| compound | symmetry | system | theory | remark | result | experiment |
|---|---|---|---|---|---|---|
| Al$_{2}$TeSe$_{4}$ | I4/m, No. 87 | -1% uniaxial strain along [110] | GGA-PBEsol | - | cell volume per atom 24.9 A^3/atom | - |
| Ba2Er2O5 | C2/m | - | r²SCAN | - | magnetization M 0.67 μB/atom | - |
| K$_{3}$HF$_{2}$ | P$\bar{3}$m1, No. 164 | - | HSE | doubtful: it includes the strain energy of another functional's geometry | formation energy per atom -1.93 eV atom⁻¹ | - |
| CsAgC$_{2}$ | P4/mmm, No. 123 | - | GGA-PBEsol | without LO-TO splitting | ω$_{max}$(Γ) 1976 cm⁻¹ | CsAgC2 (P42/mmc): highest zone-centre phonon = 1965 cm⁻¹ (powder, Raman) |
| Ta2Ti3N5 | P-6m2 | - | PET-OMat-S (machine-learned potential) | - | cell volume per atom 10.3 A^3/atom | - |
| Y4O | Pm-3m | - | r²SCAN | - | intraband plasma frequency ω$_{p}$ (isotropic average) 3.856 eV; ρ$_{0λ}$ averaged over transport directions 10.83 10⁻¹⁶ Ω m² | - |
| CdHg$_{2}$Zn$_{2}$S$_{5}$ | Imm2, No. 44 | - | Stillinger-Weber (force field) | - | cell volume per atom 22.8 A^3/atom | - |
| Li$_{2}$RaGeSe$_{4}$ | I$\bar{4}$2m, No. 121 | -1.6% biaxial strain in the (001) plane | PET-MAD-S 1.6 (machine-learned potential) | - | wavenumber of the lowest-lying optical phonon at the Brillouin zone centre (negative if imaginary) 49.39 cm⁻¹ | - |